First-principles data

When GaBP2 (space group P3m1) (+2% uniaxial strain along [1-100]) is calculated with M06-SX, the calculated bandgap energy is 1.0 eV.
We ran HSE06 on Cd<sub>5</sub>Cu (space group Pmmm, orthorhombic) and found that its calculated bandgap energy is 0.0 eV.
When YScZnIn (space group F-43m, cubic) is calculated with SevenNet-l3i5 (machine-learned potential), the enthalpy of formation is -0.4 eV/atom.
We ran r2SCAN on InAl2NAs2 (space group Cm) and found that its volume is 19 A^3/atom.
When Sr<sub>2</sub>CuO<sub>3</sub> (space group Immm, orthorhombic) is calculated with r2SCAN, the calculated bandgap energy is 0.0 eV. Experiment gives it a band gap of 1.5 eV (single-chain cuprate).
We ran PBEsol on RhPt<sub>5</sub> (space group C2/m, monoclinic) and found that its enthalpy of formation is 0.0 eV/atom.
We ran LDA on LaPtSb (space group F-43m, cubic) and found that its volume is 25 A^3/atom.
We ran SOGGA11 on Cs<sub>3</sub>F<sub>2</sub>Br (space group P-3m1, trigonal) ((10-10)-plane biaxial strain: -4.5%) and found that its ε<sub>∞</sub> (isotropic average) is 2.373 and its n<sub>avg</sub> (long-wavelength limit, mean over directions) is 1.540.
When Sb<sub>2</sub>O<sub>3</sub> (space group P2<sub>1</sub>/c, monoclinic) is calculated with PBEsol, the static dielectric constant κ is 22. Experiment gives Sb2O3 (senarmontite, Fd-3m) a static permittivity of 12.8 (at 1.75-2 MHz).
When Cs<sub>2</sub>RbMg<sub>3</sub>H<sub>9</sub> (space group R-3m, rhombohedral) ([11-20] axis strained uniaxially by -3%) is calculated with HSE06, the calculated minimum direct band gap is 4.480 eV, the strain energy E<sub>s</sub> is 2.195 meV/atom and the applied uniaxial stress (σ > 0 for tension) is -1.475 GPa.
When Co<sub>3</sub>RuAl<sub>2</sub> (space group P4mm, tetragonal) is calculated with PBEsol+SOC, the electronic density of states near the Fermi level (within about 0.4 eV) is 0.961 states/eV per atom, the largest local spin magnetic moment μ<sub>spin</sub> is 1.386 Bohr magnetons and the highest atom-resolved orbital moment m<sub>L</sub> in absolute value is 0.043 Bohr magnetons.
We ran r2SCAN+rVV10 on Ge<sub>2</sub>Se<sub>3</sub> (space group R-3m, rhombohedral) and found that its lowest zone-center optical phonon frequency (negative if imaginary) is 45.84 cm^-1.
When WVC<sub>2</sub> (space group P31m, trigonal) is calculated with PET-OMat-S (machine-learned potential), the shear modulus (VRH average) is 138.6 GPa, the VRH Young's modulus is 358.6 GPa, the elastic stiffness constant C<sub>11</sub> is 445.5 GPa, the elastic stiffness constant C<sub>12</sub> is 243.5 GPa, the elastic stiffness constant C<sub>13</sub> is 145.8 GPa and the elastic stiffness constant C<sub>33</sub> is 651.6 GPa.
When TiRuFeGe (space group F-43m, cubic) ([001] axis strained uniaxially by +1.5%) is calculated with HSE06, the lowest zone-center optical phonon frequency (negative if imaginary) is 221.1 cm^-1.
When ZrHfRu (space group I4mm, tetragonal) is calculated with SOGGA, the electronic density of states near the Fermi level (within about 0.2 eV) is 0.956 states/eV per atom and the ⟨v<sub>F</sub>⟩ is 3.243 10⁵ m/s.
We ran HSE06 on Au3Al2RhS6 (space group C2/m) (remark: doubtful: it includes the strain energy of another functional's geometry) and found that its mixing enthalpy with respect to R-3m AuRhS<sub>2</sub> and R-3m AuAlS<sub>2</sub> is -29.24 meV/atom.